DFT results

ReAlGe (P4/nmm)
functional: PET-OMAD-S (machine-learned potential)
remark: without LO-TO splitting
top optical phonon: 403 cm-1

Mo3Au2 (I4/mmm)
functional: GGA-PBEsol
energy of formation: 0.16 eV/atom

BaCd2 (P6/mmm)
functional: r²SCAN
remark: doubtful: it relaxed to a cell whose proportions differ from the given one's by over 8%
density of states within about 0.2 eV of the Fermi level: 0.872 states/eV per atom
mean Fermi velocity: 4.541 10⁵ m/s
shear modulus (Hill average): 9.35 GPa
Young's modulus (Hill average): 25.15 GPa
elastic constant C11: 53.35 GPa
elastic constant C12: 28.79 GPa

In3Y2SbTe6 (Cm)
functional: GGA-PBEsol
energy of formation: -0.66 eV/atom

GaBiTe2 (R-3m)
functional: LDA
remark: doubtful: the gap is so narrow that the bands may be crossed or inverted
calculated band gap: 0.13 eV

CdZnTe2 (I-42d)
functional: PBEsol+D3(BJ)
energy of formation: -0.30 eV/atom

MoP (P63/mmc)
functional: HISS
volume: 13.9 Å³/atom
lab value: MoP (P-6m2): volume = 14.35 Å³/atom (diffraction)

Sc2YAl2N5 (R3m), +3% equibiaxial strain in (0001)
functional: LDA
energy relative to the unstrained cell: 27.49 meV/atom
mean in-plane stress, positive in tension: 13.80 GPa